Computed values

Calculations on TaWC2 [P4/mmm] with DFT-r2SCAN (remark: without LO-TO splitting) yield an ω_max(Γ) of 604 cm^-1.
Calculations on LiNiAl2 [Fm-3m] with PET-OMAD-S (machine-learned potential) (remark: without LO-TO splitting) yield an ω_max(Γ) of 470 cm^-1.
Calculations on K2AuF5 [Cmcm] with SevenNet-l3i5+D3(BJ) (machine-learned potential) (remark: without LO-TO splitting) yield an ω_max(Γ) of 548 cm^-1.
With DFT-PBEsol, we obtain for ordered Ge0.5Si2.5N4 [I-4] (remark: without LO-TO splitting) an ω_max(Γ) of 937 cm^-1.
With DFT-PBE, we obtain for ZrNbN2 [P4/mmm] (remark: without LO-TO splitting) an ω_max(Γ) of 506 cm^-1.
With MACE-MPA-0 (machine-learned potential), we obtain for Zn4HfSnO8 [P2/m] (remark: without LO-TO splitting) an ω_max(Γ) of 674 cm^-1.
With PET-OMat-S (machine-learned potential), we obtain for NbTaSi4 [F222] (remark: without LO-TO splitting) an ω_max(Γ) of 412 cm^-1.
With PET-MAD-S 1.6 (machine-learned potential), we obtain for NiZnGa2 [P-3m1] (at 4 GPa) (remark: without LO-TO splitting) an ω_max(Γ) of 301 cm^-1.
With DFT-r2SCAN, we obtain for w-BN [P63mc] (+3% uniaxial strain along [0001]) (remark: without LO-TO splitting) an ω_max(Γ) of 1123 cm^-1. In experiments on unstrained BN (hexagonal, AA' stacking, P63/mmc), the highest zone-centre phonon is 1366 cm⁻¹ (Raman spectroscopy).
With SevenNet-l3i5 (machine-learned potential), we obtain for La2TiFeO6 [P4/mmm] (remark: without LO-TO splitting) an ω_max(Γ) of 695 cm^-1.
With SevenNet-0 (machine-learned potential), we obtain for LiLaMgP2 [Pmmm] (remark: doubtful: it relaxed to a cell whose proportions differ from the given one's by over 8%; without LO-TO splitting) an ω_max(Γ) of 355 cm^-1.
With DFT-PBEsol, we obtain for HfO2 [I41/amd] (on the lattice of TiO2) (remark: without LO-TO splitting) an ω_max(Γ) of 890 cm^-1. In the lab, unstrained HfO2 (P21/c) shows a highest zone-centre phonon of 773 cm⁻¹ (Raman scattering).
With PBE+D3(BJ), we obtain for ordered W0.5Mo0.5S2 [P-6m2] (-1% biaxial strain in the (0001) plane) (remark: without LO-TO splitting) an ω_max(Γ) of 471 cm^-1.
Calculations on BeCdSeS [Pmm2] with SevenNet-l3i5 (machine-learned potential) (remark: without LO-TO splitting) yield an ω_max(Γ) of 518 cm^-1.
With DFT (LDA), we obtain for α-Sn [Fd-3m] (-1.5% biaxial strain in the (001) plane) (remark: without LO-TO splitting) an ω_max(Γ) of 198 cm^-1. In the lab, Sn (diamond cubic (alpha-Sn), Fd-3m) shows a highest zone-centre phonon of 198 cm⁻¹ (film, 300 K, Raman spectroscopy).
Calculations on B2NP [R3m] (+2% biaxial strain in the (0001) plane) with PET-MAD-S 1.6 (machine-learned potential) (remark: without LO-TO splitting) yield an ω_max(Γ) of 1006 cm^-1.